DFT results

At the r²SCAN level, Mg1 Sn1 Y1 (P-62m) shows a mean formation energy of a set of vacancies of 0.92 eV.
At the r²SCAN level, Cu3 Ti5 (P4/mmm) shows a modulus of rigidity of 51 GPa and a tensile modulus of 136 GPa.
According to r²SCAN, SrHCl (P4/nmm) has a net magnetic moment μ of 0.00 μB per atom.
At the r2SCAN+rVV10 level, the (010) surface of Cu2HgSnTe3Se (Cm) shows a surface formation energy of 0.47 J/m2.
At the r²SCAN level, Ni4 Pd1 (Immm) shows a ρ_calc of 9.84 g/cm3, an energy relative to competing phases of 42 meV/atom, a cohesive energy of the solid of 4.51 eV atom⁻¹ and an electronic density of states at the Fermi level N(E_F) of 1.20 per eV per atom.
At the r²SCAN level, B1 Sc1 Zr3 (Pm-3m) shows a largest site-resolved magnetic moment of 0.22 μB, a magnetization of 0.00 T, an abs(P(E_F)) of 0.00 % and an energy change from FM to the most stable non-FM ordering of -6.4 meV per magnetic atom.
According to G0W0 from HSE06, ZnInAsSe (R3m) (start: HSE06) has a min. E_g^dir (G0W0, HSE06 start) of 1.39 eV and an E_g^dir − E_g (HSE06+G0W0) of 0.00 eV.
At the r²SCAN level, the (001) surface of InF3 (C2/m) shows an IP of 10.47 eV.
According to G0W0 from r2SCAN (with r2SCAN's spin-orbit coupling added), Ag1 Al1 Cd2 S4 (Pmn2_1) has a minimum vertical band gap from one-shot GW with spin-orbit coupling of 2.91 eV and a computed energy of the minimum direct gap above E_g in G₀W₀ with SO coupling of 0.00 eV.
According to r²SCAN, O64 Sb1 Si31 (C2) has a ρ_calc of 2.40 g/cm3, an energy relative to competing phases of 30 meV/atom and a cohesive energy of the solid of 6.37 eV atom⁻¹.
According to r²SCAN, Ga1 Lu1 O3 (P6_3/mmc) has a modulus of rigidity of 84 GPa and a tensile modulus of 220 GPa.
According to r²SCAN, ordered Hf0.75Ti0.25O2 (P-1) has a high-frequency relative permittivity of 5.04, a lowest optical phonon frequency at Γ of 76 cm^-1 and a highest optical phonon frequency for q → 0 including the nonanalytic term of 817 cm^-1.
According to r2SCAN+rVV10, the neutral Va_Zn defect in Ag1 Al1 Te4 Zn2 (I-42m) has a vacancy-induced change in total magnetic moment of 0.00 μB.
According to r²SCAN, a (010) slab of K1 Sc1 Te3 Zn1 (Cmcm) has a surface formation energy of 0.21 J/m2.
According to r2SCAN+U, Fe1 O4 V1 (C2/m) has a K_0 of 148 GPa. Experimentally, Fe1 O4 V1 (P2/c) has a bulk modulus of 174 GPa (high-pressure powder XRD).
At the r²SCAN level, a (310) slab of Hf2 In1 (I4/mcm) shows an E_vac − E_F of 3.70 eV.
At the r²SCAN level, Cu2 K1 Se4 Ta1 (Ama2) shows an optical dielectric constant calculated with r2SCAN of 5.32.
According to r2SCAN+rVV10, a (11-20) slab of Al1 As1 Mg1 Te1 (R3m) has a surface formation energy of 0.56 J/m2.
According to r²SCAN, Ni2 Pd13 (P-1) has a K_0 of 181 GPa.
According to r²SCAN, the B_i defect in N1 Zn3 Zr3 (Fd-3m) has a binding energy for single-B insertion of 0.51 eV, a ΔV on adding one B atom of 7.6 Å3 and a change in total magnetization of the cell upon insertion of one B atom of 1.54 μB.
According to HSE, Ca1 Cd1 O2 (P4/mmm) has a computed energy band gap of 1.83 eV. Experimentally, Cd0.5Ca0.5O (alloy, Fm-3m) has an optical gap of 2.83 eV.
According to r²SCAN, the neutral Va_N defect in N6 Y1 Zr4 (Cmcm) (N-rich) has a formation energy of 3.92 eV.
At the r2SCAN+U level, CrGeO4 (I41md) shows a net magnetic moment μ of 0.33 μB per atom.
At the r²SCAN level, CsGdMgS3 (Cmcm) shows a K_0 of 28 GPa.